Q: What does RPBE give for beta-Ti3Au (space group Pm-3n)?
A: The cell length a is 5.154 angstrom.
Experiment gives it a = 5.097 Å (A15).

Task: estimate the MS2 result for hexagonal intermetallic Sc₅Ga₃ (space group P6₃/mcm).
Answer: cell length a 8.066 angstrom and lattice parameter c 5.897 angstrom
Experiment gives it a = 8.067, c = 6.036 Å (Si3Mn5 type).

Q: What does r2SCANh give for NaCl-type BrK?
A: The cell length a is 6.609 angstrom.
Experimentally, BrK (Fm-3m) has a = 6.59 Å (298 K).

Task: estimate the PET-OMATPES (a learned potential that was trained on r2SCAN), at its own relaxed structure and not DFT's result for Cu3Au-type Pt₃Sc.
Answer: cell volume per atom 16 Å³ per atom
As measured, Pt3Sc (Pm-3m) has a volume of 15.50 Å³/atom (diffraction).

Task: estimate the revPBE result for hexagonal BaMnO₃ (barium manganese oxide) (space group P6₃mc).
Answer: cell volume per atom 14 Å³ per atom
When BaMnO3 (P63/mmc) is measured, the volume is 13.54 Å³/atom (diffraction).

Task: estimate the BEEF-vdW result for rhombohedral Ca₂N (calcium nitride) (space group R3̄m).
Answer: E_form -0.8 eV/atom

Q: What does r2SCAN-L give for sulvanite Cu3NbSe4 (space group P-43m)?
A: The cell volume per atom is 23 Å³ per atom.

Q: What does DFT (r2SCAN) give for delta3-MoN?
A: The cell length a is 5.735 angstrom and the lattice parameter c is 5.642 angstrom.
In the lab, MoN (P63mc) shows a = 5.725, c = 5.608 Å (hexagonal, N superlattice).

Task: estimate the revPBE result for orthorhombic C₆CrO₆ (space group Pnma) (remark: it relaxed far from the starting structure).
Answer: cell length a 14.012 angstrom, unit-cell parameter b 12.984 angstrom and lattice parameter c 7.499 angstrom
As measured, it has a = 11.769, b = 11.092, c = 6.332 Å (diffraction, on the paper's own axes).

Task: estimate the RPBE result for Tl2Ba2CaCu2O8 (space group I4/mmm).
Answer: net magnetization 0.0 Bohr magnetons per atom

Task: estimate the BLYP result for beryllonite (NaBePO4) (space group P21/c).
Answer: cell volume per atom 11 Å³ per atom
In experiments on it, the volume is 10.74 Å³/atom (diffraction).

Q: What does rev-vdW-DF2 give for orthorhombic Ba₂HgS₅ (barium mercury sulfide) (space group Pnma)?
A: The cell length a is 12.183 angstrom, the unit-cell parameter b is 8.609 angstrom and the lattice parameter c is 8.339 angstrom.
When it is measured, a = 12.19, b = 8.677, c = 8.371 Å (293 K, diffraction, on the paper's own axes).